Computed values

magnesium aluminate spinel | AM05 (remark: without LO-TO splitting) | top optical phonon 741 cm-1; vs experimental value: highest zone-centre phonon = 768 cm⁻¹ (cubic spinel, single crystal, confocal Raman)
zincblende silicon carbide | revPBE | isotropic shear modulus 184 GPa | isotropic Young's modulus 425 GPa | isotropic Poisson's ratio 0.158 | elastic constant C11 376 GPa | elastic constant C12 123 GPa | elastic constant C13 123 GPa; vs experimental value: shear modulus = 191 GPa (β), Young's modulus = 400 GPa (β, ceramic), Poisson's ratio = 0.17 (β), C11 = 390 GPa (cubic), C12 = 142 GPa (cubic)
B2 LaMg (space group Pm-3m) | HSE06 hybrid DFT | volume 31.5 Å³/atom; vs experimental value: volume = 31.17 Å³/atom (diffraction)
D024 Ni3Ti | PBE+D3 | elastic constant C33 403 GPa | elastic constant C44 94.7 GPa | elastic constant C66 114 GPa
cerium rhodium arsenide (CeRhAs) (space group Pnma, no. 62) | revPBE | lattice constant a 7.669 Å | lattice constant b 4.425 Å | lattice constant c 7.302 Å; vs experimental value: a = 7.535, b = 4.308, c = 7.365 Å (on the paper's own axes)
Na2Te (space group Fm-3m) | HSEsol | calculated least direct gap 2.84 eV
rhombohedral Sb2Te3 (space group R-3m), on the r2SCAN+rVV10 structure | r2SCAN+rVV10 with independent particles and r2SCAN+rVV10's gap (remark: at long wavelengths) | refractive index 6.49 | birefringence 0.656; vs experimental value: refractive index = 9 (trigonal)
Ge3NaP3 (space group Pmc21, no. 26) | r2SCAN meta-GGA | calculated band gap 1.39 eV; vs experimental value: band gap = 2.06 eV (powder, diffuse reflectance)